DFT results

| compound | space group | case | functional | remark | result | measured |
|---|---|---|---|---|---|---|
| Sn4S3Se3Te2 | Pm | - | HSE06+D3(BJ) | - | N(E) within ~0.4 eV of E_F 0.136 states/eV per atom | - |
| Pd2Sn2Te7Se | P1, no. 1 | - | GGA-PBEsol | - | N(E) within ~0.4 eV of E_F 0.458 states/eV per atom | - |
| CdHgS2 | I-42d, no. 122 | In_Cd, 1 out of 8 | LDA | doubtful: it includes the strain energy of another functional's geometry | energy of substitution 0.3 eV | - |
| Mg2La3In (110) surface | P4/mmm, no. 123 | 8.3 Å thick film | HSE | - | vacuum work function 3.3 eV | - |
| tetragonal lanthanum vanadate | - | - | HSE03 | - | calculated largest gap near E_F 4.325 eV; calculated energy separation between the highest filled and lowest empty states 4.325 eV | LaVO4 (monoclinic monazite, P21/c): band gap 3.5 eV (powder) |
| MnPd12Au3 | P4/mmm, no. 123 | Pd_Au^0 (site 1 of 2), 32 atoms per supercell | r²SCAN+rVV10 | doubtful | spin polarization near the Fermi level -16.77 %; total spin moment per cell 14.26 Bohr magnetons | - |
| Pb6SeS5 | P-62m, no. 189 | - | GGA-PBEsol | - | ΔE_f -0.5 eV atom⁻¹ | - |
| Sn5SiC2 | Pm, no. 6 | - | r²SCAN | - | average volume per atom 24 Å³/atom | - |
| CrB4 | Pnnm | (001) surface, 5.7 Å film | LDA | doubtful: it includes the strain energy of another functional's geometry | specific surface energy 3.5 J/m2 | - |
| In2Al2NAs3 | Amm2, no. 38 | - | r²SCAN | - | unit-cell parameter a 4.012 Å; lattice parameter b 7.857 Å; length of lattice vector c 11.04 Å | - |
| CdSnCl6 | R-3 | (11-20) surface, 9.4 Å film | BEEF-vdW | - | electron affinity 6.5 eV | - |
| Ag3CuI4 | I-42m, no. 121 | Vac_Cu^0, 32 atoms per supercell | SCAN | - | calculated largest gap near E_F 1.710 eV; calculated energy separation between the highest filled and lowest empty states 0.000 eV | - |